Calculated properties

1. In₄GeSb₂Te (No. 121): PET-OMAD-S+D3(BJ) (machine-learned potential) mean atomic volume 32 A^3/atom
2. BaCu₂S₂ (barium copper sulfide) (No. 139): r²SCAN mean atomic volume 19 A^3/atom [measured: BaCu2S2 (Pnma): volume 19.67 Å³/atom (diffraction)]
3. Sn₃PbO₈ (tin lead oxide) (No. 6), biaxial ε∥ = -1%, (001) plane: MACE-MPA-0 (machine-learned potential) (remark: doubtful: it relaxed to a cell whose proportions differ from the given one's by over 8%) mean atomic volume 13 A^3/atom
4. Cd4SSe2Te (P4/mmm): MACE-MPA-0 (machine-learned potential) mean atomic volume 25 A^3/atom